Crystal	Space group	Theory	Volume [A^3/atom]	observed
UNiGa<sub>3</sub>	#107	r²SCAN	18	-
YCuS<sub>2</sub>	#62	r²SCAN+D4	20	volume = 21.06 Å³/atom (diffraction)
Cs<sub>2</sub>PbFe(CN)<sub>6</sub>	#225	r²SCAN+rVV10	22	-
SiH<sub>4</sub> (silane)	#121	r²SCAN+D3	13	-